C2ONSF (Pca21): theory against experiment

Volume: calculated: r2SCAN+rVV10 15.48 Å³/atom; r2SCAN+D4 16.01 Å³/atom | measured: 16.83 Å³/atom (diffraction)